Computed values

Crystal  Space group  System  Method  Remark  Result  observed
CaF2-type platinum dialuminide  -  -  r²SCAN  -  mean atomic volume 17.2 Å³ per atom  volume 17.20 Å³/atom (diffraction)
cubic lanthanum dihydride  -  +3% equibiaxial strain in (001), other strain components zero  GGA-PBEsol  -  minimum optical phonon frequency ω_min at the Γ point (imaginary modes negative) 769.7 cm-1; basal-plane ρe-ph at room temperature 19.13 μΩ·cm; e-ph resistivity at room temperature (I ∥ c) 17.63 μΩ·cm; electron-phonon coupling constant λ 0.204; 300 K electron mean free path 9.603 nm  unstrained LaH2 (Fm-3m): resistivity 30 μΩ cm (295 K)
rock-salt CaS  Fm-3m  at 1 GPa  LDA  -  static dielectric constant κ 11.2  CaS (Fm-3m) at ambient pressure: static permittivity 9.3
B2 CoAl  Pm-3m  +0.75% uniaxial strain along [110]  GGA-PBE  -  mean atomic volume 11.5 Å³ per atom  -
SrIn₂  P6₃/mmc, no. 194  -  PW91  -  DOS near EF (about ±0.2 eV) 0.144 states/eV per atom  -
TiNbTaAl₅  P4/mmm, no. 123  -  revTPSS  doubtful  DOS near EF (about ±0.2 eV) 0.347 states/eV per atom  -
Mo₃Ag  Pm-3m, no. 221  -  GGA-PBEsol  -  B0 244 GPa  -
tungsten mononitride (WN)  P6₃/mmc, no. 194  -  vdW-DF  -  enthalpy of formation 0.01 eV atom⁻¹  WN (δ, WC-type, P-6m2): formation enthalpy -24.5 kJ/mol, or -0.127 eV/atom (298 K)
PtCu  P-6m2  on the lattice of AlCu  r²SCAN  -  ρλ product along [001] 18.66 10⁻¹⁶ Ω m²  -
TaSiC2  P-4m2  -  GGA-PBE  -  mean atomic volume 12.5 Å³ per atom  -
palladium ditelluride (PdTe₂)  P-3m1, no. 164  +1.6% equibiaxial strain in (0001), other strain components zero  GGA-PBEsol  -  minimum optical phonon frequency ω_min at the Γ point (imaginary modes negative) 71.29 cm-1; basal-plane ρe-ph at room temperature 18.85 μΩ·cm; e-ph resistivity at room temperature (I ∥ c) 23.73 μΩ·cm; electron-phonon coupling constant λ 0.524; 300 K electron mean free path 7.473 nm  unstrained PdTe2 (CdI2 type, P-3m1): resistivity 60 μΩ cm (ceramic, 300 K, electrical resistivity); unstrained PdTe2 (P-3m1): electron–phonon coupling constant 0.59 (polycrystal, by McMillan's formula, McMillan formula with mu* = 0.13); unstrained PdTe2 (hexagonal layered P-3m1): resistivity 24 μΩ cm (single crystal, in the basal plane, 300 K, four-probe electrical resistivity)
BP  Fm-3m  -  HSE03  -  theoretical energy band gap 0.00 eV  BP (zincblende, F-43m): band gap 2.1 eV (300 K)